First-principles data

ordered In0.5Al0.5ScS3 [R3]; DFT (PBEsol); me*: 0.67 m0
SrTiO3 [R3m]; DFT (PBEsol) (remark: doubtful: it includes the strain energy of another functional's geometry); enthalpy of formation: -3.23 eV atom⁻¹ [expt.: SrTiO3 (Pm-3m): formation enthalpy = -400.9 kcal/mol (298 K)]
WMn3Zn4 [P4/mmm]; DFT (PBE) (remark: doubtful: it includes the strain energy of another functional's geometry); enthalpy of formation: 0.15 eV atom⁻¹
ordered Cd0.5Zn0.5Te [P-4m2]; HSE06@PBE; computed min. direct gap: 1.730 eV
Ba5In4S7Te4 [Imm2], +2% biaxial strain in the (001) plane, other dimensions held; DFT (PBEsol); mean distance to the closest neighbouring atom: 2.716 Å; shortest In–neighbor distance in the first coordination shell: 2.440 Å; longest In–neighbour distance in the first coordination sphere: 2.813 Å
TaSnS3Se [P3m1]; PBE+D3(BJ); unit cell dimension a: 3.541 Å; c-axis length: 11.88 Å; theoretical density: 6.112 g/cc; mean distance to the closest neighbouring atom: 2.546 Å
WMo2ReS8 [Pmm2]; DFT-LDA; DOS near EF (about ±0.4 eV): 0.237 states/eV per atom
low cristobalite (silicon(IV) oxide); DFT (PBE); theoretical density: 2.176 g/cc; mean distance to the closest neighbouring atom: 1.626 Å; unit cell dimension a: 5.083 Å; c-axis length: 7.097 Å; minimum distance from Si to any other atom: 1.626 Å [expt.: density = 2.26 g/cm³ (cristobalite, X-ray density, phase in fly ash sintered at 1200 C, X-ray diffraction), a = 4.97, c = 6.94 Å (low-cristobalite)]
Ba2ZrTiO6 [Fm-3m], +1.5% uniaxial strain along [110]; rigid-ion Morse (force field) (remark: without LO-TO splitting); highest-frequency Γ mode without LO–TO splitting: 847 1/cm
MgSrO4 [I422]; DFT (r2SCAN); computed energy band gap: 3.20 eV
KZnCO3F [P-6m2], on the lattice of KCdCO3F; DFT (r2SCAN); me*: 0.41 m0
Hf3Bi2S3 [P-62m]; DFT (PBEsol); volume: 23.3 A^3/atom
YRe2SiC [Cmcm], -2% biaxial strain in the (001) plane; DFT (PBE); volume: 15.4 A^3/atom
ZrMoSiGe [Pmmm], at 3 GPa; DFT (PBE); DOS near EF (about ±0.2 eV): 0.564 states/eV per atom; average Fermi velocity: 5.376 10⁵ m/s
cubic ScPb2TaO6 [Fm-3m]; MACE-MPA-0 (machine-learned potential); volume: 13.9 A^3/atom
LaY3N4 [Cmmm]; r2SCAN0; computed min. direct gap: 2.040 eV
HfSiC2 [R3m]; DFT (PBEsol); computed min. direct gap: 1.199 eV
Cd2ZnTe3 [I-4m2]; DFT (PBEsol); bulk modulus B0: 44 GPa
Rb2ZnSeSO6 [R-3m]; DFT (PBE); computed energy band gap: 3.24 eV
cubic hafnium(IV) oxide; MS2; volume: 10.7 A^3/atom [expt.: volume = 11.15 Å³/atom (diffraction)]
In4GaAlN6 [Cm], -1.2% uniaxial strain along [100]; HSE06@PBE; computed energy band gap: 1.59 eV
Fe3WO6 [P-1]; PBE+U; largest on-site spin moment: 3.740 μ_B
ordered Sc0.75In0.25N [Pm-3m], at 10 GPa; DFT (r2SCAN) (remark: without LO-TO splitting); highest-frequency Γ mode without LO–TO splitting: 580 1/cm
Ba2SrTi3O9 [Cmmm]; DFT (PBE); volume: 12.7 A^3/atom